## SrLa₂Ta₂N₆ (I4/mmm)
HSEsol results
ΔHf: -1.46 eV atom⁻¹

## TlGaTe₂ (I4/mcm)
HSE results
ΔHf: -0.46 eV atom⁻¹

## YSb₃Te₆ (P2₁/m)
r²SCAN results
ΔHf: -0.49 eV atom⁻¹

## Sr₂GaSbO₆ (I4/m)
r²SCAN results
ΔHf: -2.46 eV atom⁻¹

## rocksalt SrTe (Fm3̄m)
r²SCAN+rVV10 results
ΔHf: -2.04 eV atom⁻¹

## YNiGa₄ (Cmcm)
r²SCAN results
ΔHf: -0.56 eV atom⁻¹

## 3R-NbSe2 (R3m), no spin
r²SCAN+rVV10 results
ΔHf: -0.99 eV atom⁻¹

## YAg₄₀Sb₇S₃₂ (Cm)
r²SCANh results
ΔHf: -0.26 eV atom⁻¹

## Tb3NbO7 (C2221)
r²SCAN results
ΔHf: -3.65 eV atom⁻¹

## LiSnP (P6₃mc)
r²SCAN+rVV10 results
ΔHf: -0.37 eV atom⁻¹

## Mg₈Cd₂₃GeSe₃₂ (P4̄2m)
HSEsol results
ΔHf: -0.87 eV atom⁻¹

## BaAu₂S₂ (I4₁/amd)
r²SCAN+rVV10 results
ΔHf: -1.07 eV atom⁻¹

## Sc5Pb3 (P63/mcm)
r²SCAN results
ΔHf: -0.60 eV atom⁻¹
experiment: formation enthalpy = -490.4 kJ/mol (high-temperature direct synthesis calorimetry)

## Ga₆SnTe₁₀ (C2)
r²SCAN+rVV10 results
ΔHf: -0.38 eV atom⁻¹

## La₃Rh₇As₄ (C2/m)
r²SCAN results
ΔHf: -0.93 eV atom⁻¹

## Zn8Ge8WTe7O48 (P312)
r²SCANh results
ΔHf: -1.50 eV atom⁻¹

## Cd₂Ga₂O₅ (Pbca)
r²SCAN results
ΔHf: -1.68 eV atom⁻¹

## ScHf₃N₄ (Pm3̄m)
r²SCAN+rVV10 results
ΔHf: -2.09 eV atom⁻¹

## rocksalt ScSb, no spin
r²SCAN results
ΔHf: -1.12 eV atom⁻¹
experiment: ScSb (Fm-3m): formation enthalpy = -224 kJ/mol, or -1.161 eV/atom (298 K, direct synthesis calorimetry)

## LiPt₂Bi₄ (R3̄m)
optB86b-vdW results
ΔHf: -0.30 eV atom⁻¹

## CoPd₁₅Se₃₂ (P1̄)
r²SCAN results
ΔHf: -0.31 eV atom⁻¹

## Cu2B2SeS3 (C2)
r²SCAN results
ΔHf: -0.37 eV atom⁻¹

## ScPtGe (Pnma)
r²SCAN results
ΔHf: -1.15 eV atom⁻¹

## aragonite CaCO₃
HSE results
ΔHf: -2.33 eV atom⁻¹
experiment: formation enthalpy = -288.4 kcal/mol, or -2.501 eV/atom (aragonite, 298 K)

## YSI (Pmmn)
optB86b-vdW results
ΔHf: -1.89 eV atom⁻¹

## Ba₃Cd₂As₄ (C2/m)
r²SCAN results
ΔHf: -1.05 eV atom⁻¹

## La₃Al₅O₁₂ (Ia3̄d)
HSE06+D3 results
ΔHf: -3.40 eV atom⁻¹

## Ba5Al6O14 (Cmc21)
HSE results
ΔHf: -3.03 eV atom⁻¹

## CuP₂ (P2₁/c)
r²SCAN+rVV10 results
ΔHf: -0.17 eV atom⁻¹
experiment: formation enthalpy = -29 kcal/mol (298 K)

## Cu₂MgIn₂S₅ (C222)
r²SCAN results
ΔHf: -0.83 eV atom⁻¹

## hexagonal YInO₃ (P6₃cm)
r²SCAN results
ΔHf: -2.86 eV atom⁻¹

## Bi₂TeS₅ (Cmcm)
r²SCAN+rVV10 results
ΔHf: -0.16 eV atom⁻¹